{"formula": "wurtzite TeZn", "sg": "P6_3mc, hexagonal", "xc": "DD-r2SCANH with spin-orbit coupling", "computed band gap [eV]": 2.26, "observed": "TeZn (P63mc): band gap 2.3 eV (nanostructure, micro-photoluminescence of single nanowires at room temperature)"}
{"formula": "FeSiZr", "sg": "Pnma, orthorhombic", "xc": "r2SCAN+rVV10", "computed band gap [eV]": 0.00}
{"formula": "AlB2O6Sc", "sg": "R-3, rhombohedral", "xc": "DD-RSH-CAM", "computed band gap [eV]": 8.70}
{"formula": "K3Ta(O2)4", "sg": "I-42m", "xc": "HSE", "computed band gap [eV]": 5.41}